Simulation summary

lacunar spinel AlMo4S8 (space group F-43m) by DFT-r2SCAN (remark: the magnetic order is undecided) => maximum local magnetic moment 0.18 μB, μ_0M_s 0.05 T, energy of the lowest non-ferromagnetic order relative to the ferromagnetic state 1 meV per magnetic atom
orthorhombic EuBr2 (space group Pnnm) by DFT-r2SCAN => maximum local magnetic moment 6.91 μB, μ_0M_s 0.73 T, energy of the lowest non-ferromagnetic order relative to the ferromagnetic state 1 meV per magnetic atom
tetragonal Ag2NiF6 (space group P42/mnm) by DFT-r2SCAN => maximum local magnetic moment 1.19 μB, μ_0M_s 0.00 T, energy of the lowest non-ferromagnetic order relative to the ferromagnetic state -86 meV per magnetic atom
tetragonal NiBe2 (space group I4/mmm) by DFT-r2SCAN => maximum local magnetic moment 0.36 μB, μ_0M_s 0.16 T, absolute value of the spin polarization at E_F 14 %, energy of the lowest non-ferromagnetic order relative to the ferromagnetic state 5 meV per magnetic atom
orthorhombic Sc6ZnTe2 (space group Pnma) by DFT-r2SCAN (remark: the magnetic order is undecided) => maximum local magnetic moment 0.09 μB, μ_0M_s 0.01 T, absolute value of the spin polarization at E_F 0.00 %, energy of the lowest non-ferromagnetic order relative to the ferromagnetic state 1 meV per magnetic atom
orthorhombic Pr2Ga2Ge (space group Immm) by DFT-r2SCAN (remark: 4f moments left out) => maximum local magnetic moment 0.13 μB, μ_0M_s 0.07 T, absolute value of the spin polarization at E_F 3 %, energy of the lowest non-ferromagnetic order relative to the ferromagnetic state 23 meV per magnetic atom
Sr2Cu(PO4)2 (space group C2/m) by r2SCAN+U => maximum local magnetic moment 0.72 μB, μ_0M_s 0.00 T, energy of the lowest non-ferromagnetic order relative to the ferromagnetic state -11 meV per magnetic atom
beta-NiB4O7 by r2SCAN+U => maximum local magnetic moment 1.71 μB, μ_0M_s 0.00 T, energy of the lowest non-ferromagnetic order relative to the ferromagnetic state -2 meV per magnetic atom
rhombohedral CrFeCo4Al2 (space group R-3m) by DFT-r2SCAN => maximum local magnetic moment 2.91 μB, μ_0M_s 1.03 T, absolute value of the spin polarization at E_F 70 %, energy of the lowest non-ferromagnetic order relative to the ferromagnetic state 76 meV per magnetic atom
NiTi3S6 (space group R-3) by DFT-r2SCAN => maximum local magnetic moment 0.94 μB, μ_0M_s 0.02 T, absolute value of the spin polarization at E_F 57 %, energy of the lowest non-ferromagnetic order relative to the ferromagnetic state 14 meV per magnetic atom
Fe6GaTi5O18 (space group P1) by r2SCAN+U => maximum local magnetic moment 3.87 μB, μ_0M_s 0.56 T, energy of the lowest non-ferromagnetic order relative to the ferromagnetic state -39 meV per magnetic atom
orthorhombic Sc2S (space group Pnma) by DFT-r2SCAN (remark: the magnetic order is undecided) => maximum local magnetic moment 0.21 μB, μ_0M_s 0.09 T, absolute value of the spin polarization at E_F 6 %, energy of the lowest non-ferromagnetic order relative to the ferromagnetic state 1 meV per magnetic atom
orthorhombic HoCoGe (space group Pnma) by DFT-r2SCAN (remark: 4f moments left out) => maximum local magnetic moment 1.28 μB, μ_0M_s 0.00 T, absolute value of the spin polarization at E_F 0.00 %, energy of the lowest non-ferromagnetic order relative to the ferromagnetic state -65 meV per magnetic atom; vs measured: saturation moment per atom 2.833 μB (polycrystal, 5 K, SQUID magnetization at 5 T)
Ho2CoC (space group Immm) by DFT-r2SCAN (remark: 4f moments left out) => maximum local magnetic moment 1.15 μB, μ_0M_s 0.00 T, absolute value of the spin polarization at E_F 0.00 %, energy of the lowest non-ferromagnetic order relative to the ferromagnetic state -32 meV per magnetic atom
hexagonal Gd5Bi3 (space group P63/mcm) by DFT-r2SCAN => maximum local magnetic moment 7.55 μB, μ_0M_s 0.00 T, absolute value of the spin polarization at E_F 0.00 %, energy of the lowest non-ferromagnetic order relative to the ferromagnetic state -17 meV per magnetic atom
NaRu2V3O12 (space group P-1) by r2SCAN+U => maximum local magnetic moment 1.02 μB, μ_0M_s 0.00 T, energy of the lowest non-ferromagnetic order relative to the ferromagnetic state -14 meV per magnetic atom
tetragonal Sr2IrO4 (space group I4/mmm) by DFT-r2SCAN (remark: the magnetic order is undecided) => maximum local magnetic moment 0.45 μB, μ_0M_s 0.12 T, absolute value of the spin polarization at E_F 69 %, energy of the lowest non-ferromagnetic order relative to the ferromagnetic state 1 meV per magnetic atom; vs measured: Sr2IrO4 (I41/acd): ordered moment 0.3 μB (for Ir), saturation moment per atom 0.02 μB (weak ferromagnetic net moment from canted spins)
rhombohedral ZrFe6Ge4 (space group R-3m) by DFT-r2SCAN => maximum local magnetic moment 2.72 μB, μ_0M_s 0.00 T, absolute value of the spin polarization at E_F 0.00 %, energy of the lowest non-ferromagnetic order relative to the ferromagnetic state -14 meV per magnetic atom
cubic GaCr4Se8 (space group F-43m) by DFT-r2SCAN => maximum local magnetic moment 2.85 μB, μ_0M_s 0.45 T, absolute value of the spin polarization at E_F 100 %, energy of the lowest non-ferromagnetic order relative to the ferromagnetic state 15 meV per magnetic atom
MnIn2F6 (space group Imma) by r2SCANh => maximum local magnetic moment 4.21 μB, μ_0M_s 0.00 T, energy of the lowest non-ferromagnetic order relative to the ferromagnetic state -8 meV per magnetic atom
trigonal Mn2Co3Si (space group P-3m1) by DFT-r2SCAN => maximum local magnetic moment 3.05 μB, μ_0M_s 1.58 T, absolute value of the spin polarization at E_F 100 %, energy of the lowest non-ferromagnetic order relative to the ferromagnetic state 75 meV per magnetic atom
tetragonal Tl2VF5 (space group P4/mmm) by DFT-r2SCAN => maximum local magnetic moment 1.52 μB, μ_0M_s 0.00 T, energy of the lowest non-ferromagnetic order relative to the ferromagnetic state -16 meV per magnetic atom
monoclinic Co7Ga3 (space group C2/m) by DFT-r2SCAN => maximum local magnetic moment 2.19 μB, μ_0M_s 1.09 T, absolute value of the spin polarization at E_F 32 %, energy of the lowest non-ferromagnetic order relative to the ferromagnetic state 35 meV per magnetic atom
cubic Y6In2O (space group Fm-3m) by r2SCAN+rVV10 (remark: the magnetic order is undecided) => maximum local magnetic moment 0.20 μB, μ_0M_s 0.00 T, absolute value of the spin polarization at E_F 0.00 %, energy of the lowest non-ferromagnetic order relative to the ferromagnetic state -1 meV per magnetic atom
monoclinic TlMn2S4 (space group P2/m) by DFT-r2SCAN (remark: the magnetic order is undecided) => maximum local magnetic moment 3.49 μB, μ_0M_s 0.51 T, absolute value of the spin polarization at E_F 100 %, energy of the lowest non-ferromagnetic order relative to the ferromagnetic state 2 meV per magnetic atom
orthorhombic InMoO4 (space group Cmmm) by r2SCAN+U (remark: the magnetic order is undecided) => maximum local magnetic moment 0.56 μB, μ_0M_s 0.16 T, energy of the lowest non-ferromagnetic order relative to the ferromagnetic state 0.0 meV per magnetic atom
NiRuSe4 (space group P21/c) by DFT-r2SCAN => maximum local magnetic moment 1.19 μB, μ_0M_s 0.00 T, energy of the lowest non-ferromagnetic order relative to the ferromagnetic state -78 meV per magnetic atom
CaMnSnO4 (space group Pmc21) by DFT-HSE06 => maximum local magnetic moment 4.28 μB, μ_0M_s 0.00 T, energy of the lowest non-ferromagnetic order relative to the ferromagnetic state -30 meV per magnetic atom
orthorhombic TcFe6Si (space group Cmmm) by DFT-r2SCAN => maximum local magnetic moment 2.86 μB, μ_0M_s 1.87 T, absolute value of the spin polarization at E_F 0.00 %, energy of the lowest non-ferromagnetic order relative to the ferromagnetic state 31 meV per magnetic atom
orthorhombic LaCoNi4 (space group Cmmm) by DFT-r2SCAN => maximum local magnetic moment 1.92 μB, μ_0M_s 0.44 T, absolute value of the spin polarization at E_F 58 %, energy of the lowest non-ferromagnetic order relative to the ferromagnetic state 26 meV per magnetic atom
orthorhombic FeBrCl (space group Cmc21) by r2SCAN+U+rVV10 => maximum local magnetic moment 3.61 μB, μ_0M_s 0.00 T, energy of the lowest non-ferromagnetic order relative to the ferromagnetic state -1 meV per magnetic atom
triclinic CuPO3F (space group P-1) by HSE06+D3 => maximum local magnetic moment 0.80 μB, μ_0M_s 0.00 T, energy of the lowest non-ferromagnetic order relative to the ferromagnetic state -2 meV per magnetic atom